Within PBE, γ-MoC is found to have a cell volume per atom of 10 Å3/atom.
vacancy-ordered double perovskite Cs2SnCl6 was studied in SCAN, where its cell volume per atom equals 31 Å3/atom. Experimentally, it has a volume of 30.78 Å³/atom (diffraction).
GaAl2As3 (#156) was studied in GFN1-xTB (tight binding), where its cell volume per atom equals 22 Å3/atom.
Within MACE-MPA-0 (machine-learned potential), ordered Sn1.5Ge1.5N4 (#44) is found to have a cell volume per atom of 12 Å3/atom.